Calculated properties

At the r2SCAN+rVV10 level, rhombohedral Sb2Se3 shows a shear modulus μ of 22.2 GPa, an elastic modulus (E) of 55.1 GPa, a Poisson's coefficient ν of 0.24, a crystallographic density D_x of 5.87 g/cm^3, a bulk modulus of elasticity of 32.0 GPa and an elastic anisotropy index Aᵁ of 1.5. Experiment gives Sb2Se3 (Pnma) a bulk modulus of 30 GPa (powder, pressure-volume equation of state). Experiment gives Sb2Se3 (orthorhombic, Pnma) a density of 5.84 g/cm³.
According to r2SCAN+U, Cu4BrCl5 (Pmmn, orthorhombic) has an avg. Bader vol. (Cu) of 12.9 Å^3, an avg. Bader vol. (Br) of 30.5 Å^3 and an avg. Bader vol. (Cl) of 26.0 Å^3.